{"compound": "L12 MnNi3", "space_group": "Pm-3m", "system": "-1.6% biaxial strain in the (001) plane", "method": "MEAM (force field)", "V/N [Å3/atom]": 11.1, "experimental value": "unstrained MnNi3 (Pm-3m): volume = 11.60 Å³/atom (diffraction)"}
{"compound": "copper(I) dicyanamide", "space_group": "Cmcm, #63", "system": "(010) in-plane biaxial strain of +2%", "method": "SevenNet-l3i5+D3(BJ) (machine-learned potential)", "remark": "doubtful: it relaxed to a cell whose proportions differ from the given one's by over 8%", "V/N [Å3/atom]": 12.7}